Calculations on TiGe2TeF6 (Amm2) with r²SCAN+D4 yield a V/N of 17.9 Å^3/atom.
With HSE06, we obtain for Ti2PbCaO6 (R3) a theoretical Eg^dir of 3.67 eV.
Calculations on Mg3BaTe (P-6m2) (wavelength: 532, thickness: 10) with PBEsol yield a smallest eigenvalue of the plasma frequency tensor of 1.77 eV, a reflectance R at λ = 532 nm of 47 %, a plasmonic figure of merit −ε′/ε″ at 532 nm of 0.14, a color coordinate L* of 75, an a* (CIE 1976 L*a*b*) of 6 and a b* color value (+ yellow, − blue) of -1.
Calculations on RuTcTiSb (P4/nmm) with r²SCAN+rVV10 yield a mass density of 10.00 g/cm³, an energy above the convex hull of competing phases of -37 meV/atom, a cohesion energy of 5.79 eV per atom and a N(EF) of 0.04 per eV per atom.
Calculations on Nb4C2PBr2 (R3m) with r²SCAN+rVV10 yield an E_form of -0.90 eV per atom.
With r²SCAN+rVV10, we obtain for Ga4Mg3S9 (P-3m1) a conduction-band effective mass of 0.25 m0.
With HSE06, we obtain for Li4Mn2CuAs3 (P63/mmc) a theoretical band gap Eg of 0.79 eV.
With r2SCAN, we obtain for W2Cs2O7 (P21/c) an E_form of -2.37 eV per atom.
Calculations on GaCoZr (P-62m) with r2SCAN yield a mass density of 7.86 g/cm³, an energy above the convex hull of competing phases of 5 meV/atom, a cohesion energy of 4.94 eV per atom and a N(EF) of 0.60 per eV per atom.
With r²SCAN+rVV10, we obtain for AgCsF4 (I4/mcm) a V/N of 19.5 Å^3/atom.
Calculations on CaO (P63/mmc) with r²SCAN+rVV10 yield a V/N of 13.7 Å^3/atom. As measured, CaO (Fm-3m) has a volume of 13.92 Å³/atom (298 K, diffraction).
Calculations on InTl3Cl4 (P4mm) with G0W0 with spin-orbit coupling yield a theoretical band gap Eg of 2.60 eV.